Simulation summary

PBEsol predicts that Ca₄O₁₀Ti₃ (I4/mmm) (at 20 GPa) has an average volume per atom of 11 Å^3/atom.
HSE06 predicts that MgPb₄S₅ (I4) has a computed minimum vertical band gap of 1.750 eV and a hole eff. mass (directional harmonic avg.) of 0.321 m_e.
LDA gives C2H6O6 (P21/c) (at 3 GPa) a hole eff. mass (directional harmonic avg.) of 1.638 m_e.
rev-vdW-DF2 gives Cl₆CoNi (P3̄1m) a D(E) averaged from about 0.2 eV below to about 0.2 eV above EF of 0.490 states/eV per atom, a spin polarisation near the Fermi level of 98.67 % and a largest local magnetic moment (spin contribution) of 0.733 μB.
PBEsol predicts that ordered AgAl₀.₅Ga₀.₅S₀.₅Se₁.₅ (P1) has an E_f of -0.5 eV/atom.
HSE06 gives Cu₂Se₃Si (Cc) (+1.5% biaxial strain in the (100) plane) a computed band gap Eg of 1.3 eV.
PET-OMat-S (machine-learned potential) predicts that Al₂Co₂NiRu₃ (P4/mmm) has a C44 of 147.0 GPa, a Poisson's ratio νH in the Hill approximation of 0.322, a polycrystalline longitudinal sound velocity of 5.879 km/s, a transverse wave speed cT in a polycrystalline solid of 3.014 km/s and a Debye temperature from elastic constants of 432.0 K.
MACE-MPA-0 (machine-learned potential) gives sodium lanthanum titanate (P4/mmm) a compression modulus of 189 GPa.
r2SCAN gives GeN₂Ti₄ (Cmcm) an average volume per atom of 12 Å^3/atom.
M11 predicts that tellurium(IV) oxide (P4₂/mbc) has a computed minimum vertical band gap of 10.39 eV. In experiments on TeO2 (alpha-TeO2 (paratellurite), P41212), the smallest direct gap is 3.79 eV (powder, diffuse reflectance spectroscopy).
PBEsol+DMFT predicts that AuCl₆CuK₂ (I4/mmm) has a largest paramagnetic-state d-shell local moment at long times of 0.002 μB and a largest equal-time local magnetic moment of any d shell of 0.265 μB.
PBEsol+DMFT gives Fe₇Ge₆Zr₄ (Im3̄m) (+4.5% biaxial strain in the (001) plane) a computed band gap Eg of 0.0 eV.
r2SCAN predicts that Br₆CsMo (R3̄m) has an average volume per atom of 35 Å^3/atom.
PBEsol+DMFT gives C₂TaV₂ (Immm) a computed band gap Eg of 0.0 eV.
HSE06 predicts that YSeH (P-6m2) has a strong optical absorption onset E_onset at 10 μm⁻¹ of 3.753 eV, a reflectance (589 nm) of 23.36 %, a n at 589 nm of 2.871, an Im(ñ) at 589 nm of 0.000, a n at 193 nm of 2.516 and an Im(ñ) at 193 nm of 2.320.
TASK predicts that AsCo₄P₃S₄ (Cm) has a computed band gap Eg of 0.3 eV.
LDA predicts that AuCNO (Cmcm) has a lowest zone-center optical phonon frequency (negative if imaginary) of 31.18 cm-1.
HSE06+D3 gives SO2 (P21) (at 1.5 GPa) an average volume per atom of 17 Å^3/atom. As measured, SO2 (Aea2) at ambient pressure has a volume of 18.45 Å³/atom (143 K, diffraction).
r2SCAN predicts that Ba₂O₉PbZr₃ (C2) has a d_min(Zr–first shell) of 2.047 Å and a first-shell Zr bond distance (max.) of 2.169 Å.
HSE06 gives ZnTe (F-43m) (+3.6% shear strain between [110] and [001]) an effective mass of electrons of 0.11 m_e. Experiment gives unstrained ZnTe (F-43m) an electron mass of 0.12 m_e (average weighted mass).
PET-OMat-S+D3(BJ) (machine-learned potential) predicts that FeNb₂S₆ (Cm) has an average volume per atom of 17 Å^3/atom.
SevenNet-0 (machine-learned potential) gives Co₄MoSc₃ (P4/mmm) a shear modulus (VRH average) of 22.80 GPa, a Young's modulus (Voigt–Reuss–Hill average) of 64.87 GPa, a C11 of 158.7 GPa, a C12 of 139.2 GPa, a C13 of 122.2 GPa and a C33 of 174.7 GPa.
WC predicts that F₆HgPt (R3̄) (on the lattice of NiHgF6) has a computed minimum vertical band gap of 2.202 eV.
r²SCAN-L predicts that Cd6Cu (R-3) has a D(E) averaged from about 0.2 eV below to about 0.2 eV above EF of 0.288 states/eV per atom.
PBEsol gives P₂RaZn₂ (P3̄m1) an effective mass of electrons of 0.32 m_e.
PBEsol predicts that H₆LiNa₂Rh (P3̄m1) has a compression modulus of 20 GPa.
PBEsol predicts that C₂SSnTa₄ (P6̄m2) has an average volume per atom of 14 Å^3/atom.
r2SCAN gives orthorhombic-I hafnium dioxide (Pbca) (-1% uniaxial strain along [100]) an a of 4.990 Å, a length of lattice vector b of 9.994 Å, a c-axis lattice parameter of 5.217 Å, a mass density of 10.75 g/cm³, a mean nearest-neighbor separation of 2.067 Å and a d_min(Hf–first shell) of 2.034 Å. As measured, HfO2 (Pbca) has a = 5.06, b = 10.017, c = 5.228 Å (diffraction, on the paper's own axes). As measured, unstrained HfO2 (phase not stated) has a density of 10.01 g/cm³.
SevenNet-0 (machine-learned potential) gives Li₂ScSe₄Y (P2/m) (remark: without LO-TO splitting) a highest-frequency Γ mode without LO–TO splitting of 247 cm-1.
vdW-DF2 predicts that ordered Cd₀.₅Hg₀.₅Se₀.₅Te₀.₅ (Pmm2) (+3% biaxial strain in the (010) plane) has a computed band gap Eg of 0.0 eV.
r²SCAN+D3(BJ) gives copper(II) metaarsenite (P4₂/mbc) (+0.75% biaxial strain in the (110) plane) a strain perpendicular to the (110) plane of -0.302 %.
LDA gives ordered In₀.₂Ga₀.₈As₀.₆Sb₀.₄ (Imm2) a computed band gap Eg of 0.0 eV.